| crystal | space group | case | experiment | theory | remark | result |
|---|---|---|---|---|---|---|
| SnSi2Ge3 | P3m1 | - | - | WC | - | DOS near E_F (about ±0.4 eV) 0.087 states/eV per atom |
| barium disilicide | P6/mmm | Y_Ba center, 1 in 12 | - | MACE-MPA-0 (machine-learned potential) | - | ΔE_sub 0.09 eV |
| ordered Mg0.5Cd0.5Te | R3m | (11-20) surface, 7.0 Å film | - | HSE06@PBE | - | calculated minimum vertical band gap 2.522 eV |
| ordered In0.2Ga0.4Al0.4P | Cm | - | - | MACE-MPA-0 (machine-learned potential) | - | shear modulus (VRH average) 40.60 GPa; modulus of elasticity (Hill average) 105.0 GPa; highest zone-center phonon frequency of the computed cell 418.5 cm^-1; ν_VRH 0.294; empirical-model Hv 6.131 GPa; speed of sound (longitudinal, polycrystalline) 6.292 km s⁻¹ |
| 4H-silicon carbide | - | (10-10) surface, 10.7 Å film, hydrogen-capped | - | PBE+D3 | doubtful: it includes the strain energy of another functional's geometry | surface formation energy with respect to the bulk and H2 molecules 0.053 J m⁻² |
| MgO | Fm-3m | neutral Mg vacancy, 32-atom cell | - | DFT (LDA) | - | total magnetic moment per cell 2 μ_B; largest local magnetic moment (spin contribution) 0.216 μ_B |
| ordered PtGe0.5Si0.5 | Pmn21 | (100) surface, 3.6 Å film | - | WC | - | calculated band gap E_g 0.00 eV |
| ordered In0.5Ga0.5AlS3 | Cm | (010) surface, 3.7 Å film | - | DFT-PBEsol | - | mean NN distance 2.227 Å; slab thickness between the outermost nuclei 3.709 Å; minimum atomic pair distance r_min 2.169 Å |
| magnesium metasilicate | C2/m | (100) surface, 10.4 Å film | bulk MgSiO3 (enstatite, Pbca): band gap 8.8 eV (300 K, normal-incidence specular reflectance) | DFT-PBE | - | calculated band gap E_g 3.12 eV |
| WSiC2 | R3m | Al substituting for Si, 1 in 7 | - | DFT-PBEsol | - | a-axis lattice constant 3.121 Å; unit cell dimension c 16.59 Å; average bond length at the dopant site (4 nearest neighbors) 2.023 Å; relative change in volume per atom 1.124 % |
| ordered MgHf0.5Zr0.5O3 | R3 | - | - | DFT-r2SCAN | doubtful: it includes the strain energy of another functional's geometry | mixing energy relative to MgHfO3 and MgZrO3 in the R-3 structure 0.059 meV/atom |
| BiSbSeTe2 | R3m | As_Se center, 1 in 7 | - | MACE-MPA-0+D3(BJ) (machine-learned potential) | - | ΔE_sub 1.01 eV |
| MnMgGe | P4/nmm | (001) surface, 19.3 Å film | - | DFT-r2SCAN | doubtful | near-E_F spin polarization -7.63 % |
| α-MgH2 | P42/mnm | (001) surface, 9.0 Å film | - | HSE06@PBE | - | calculated band gap E_g 4.50 eV |
| KNbO3 | P4mm | Rb substituting for K, 1 in 8 | - | DFT-PBE | doubtful: it includes the strain energy of another functional's geometry | ΔE_sub 0.44 eV |
| Ga2AlAs3 | P3m1 | (11-20) surface, 8.0 Å film | - | HSE06@PBE | - | calculated minimum vertical band gap 2.124 eV |
| CuMg | P4mm | Mg_Cu⁰ center (13-fold site), 24-atom cell | - | DFT-PBEsol | - | mean radial shift ⟨Δr⟩ of the defect's first neighbours (negative if inward) 0.082 Å; displacement d_max of the most displaced host atom 0.133 Å |
| Ni2CoSi6 | Immm | (100) surface, 5.7 Å film | - | DFT-PBEsol | doubtful | DOS near E_F (about ±0.2 eV) 0.509 states/eV per atom |
| CaAlSi | - | (11-20) film, about 10 Å thick (on the ordered crystal's own axes), with Mg for the outermost Ca | - | DFT-PBE | - | DOS near E_F (about ±0.2 eV) 0.481 states/eV per atom |
| Nb2TiN3 | P21/m | vanadium-for-titanium substitution, 1 in 4 | - | DFT-r2SCAN | - | ΔE_sub 1.31 eV |
| W3MoSi8 | Cmmm | Ta substituting for W (site 1 of 2), 1 in 9 | - | DFT (LDA) | - | DOS near E_F (about ±0.4 eV) 0.185 states/eV per atom |
| alpha-tin | - | - | a = 6.46 Å (α) | DFT-PBEsol | - | a-axis lattice constant 6.530 Å |
| α-Si3N4 | P31c | Ge substituting for Si (site 2 of 2), 1 in 12 | undoped Si3N4 (P31c): optical gap 5.6 eV (powder, diffuse reflectance edge) | GFN1-xTB (tight binding) | - | calculated largest spacing between adjacent energy levels near the Fermi level 4.071 eV; calculated E_gap (HOMO-LUMO) 4.071 eV |
| ordered ZnS0.5Te0.5 | P3m1 | - | - | PET-OMAD-S (machine-learned potential) | - | atomic volume 23.5 Å^3/atom |